Simulation summary

According to r2SCAN, a (001)-oriented surface of NbMo₂Al (space group P4₂/mmc, tetragonal) (terminated at a different atomic plane) has a work function of 3.86 eV.
According to PBE force theorem, Monte Carlo, CsMnCl₄ (space group P4/mbm, tetragonal) (transition: Néel) has a Néel temperature by the force theorem of 117 K.
At the r2SCAN level, Tl₄Ca₃Mn₂S₇ (space group P3m1, trigonal) shows a computed band gap of 1.09 eV.
At the r2SCAN+U+rVV10 level, Ni₂MnF₆ (space group P4₂/mnm, tetragonal) shows a net moment of 0.00 μB per atom.
According to r2SCAN, SrIr₂S₄ (space group Fd3̄m, cubic) has a density of 6.66 g/cm³ and a cohesive energy of 4.84 eV/atom.
According to r2SCAN+U, Ca₃Fe₃O₈ (space group P2/m, monoclinic) has a net moment of 0.33 μB per atom.
At the r2SCAN level, LiF (space group Fm-3m) (metal: Li) shows a reduction limit against Li of 0.00 V, a capacity for Li of the first step of reduction of 0 mAh/g, an oxidation limit against Li of 6.34 V and a capacity for Li of the first step of oxidation of 1033 mAh/g.
At the r2SCAN level, Ba₄Cr₃Ni₅As₈ (space group C2, monoclinic) shows a net moment of 0.00 μB per atom.
According to r2SCAN, LiSb(BO₃)₂ (space group R3̄c, rhombohedral) has a density of 4.11 g/cm³, an energy above competing phases of 23 meV/atom and a cohesive energy of 5.55 eV/atom.
According to r2SCAN+U, Mn₂CrO₄ spinel (space group Fd3̄m, cubic) has an energy of formation of -1.98 eV per atom.
According to r2SCAN+U, BiFeO₃ (space group P2₁3, cubic) has a volume of 13.3 Å³ per atom. Experiment gives BiFeO3 (R3c) a volume of 12.47 Å³/atom (295 K, diffraction).
At the a test of r2SCAN's magnetic order (no splitting calculated) level, CsV2S2F (space group P4/mmm) shows a mean altermagnetic splitting in HSE06 of 0.000 eV.
At the r2SCAN level, NaCo3Ru4O12 (space group Im-3) shows a largest atomic moment of 1.83 μB, a magnetisation of 0.00 T and a size of the spin polarisation at Fermi level of 100 %.
According to r2SCAN+rVV10, Cs3YV2O8 (space group P-3m1) has a net moment of 0.00 μB per atom.
At the r2SCAN+rVV10 level, YAgTe₂ (space group P3m1, trigonal) shows an energy of formation of -1.05 eV per atom.
At the GW (G0W0@r2SCAN) level, CaS2O7 (space group P21) shows a computed band gap of 9.86 eV.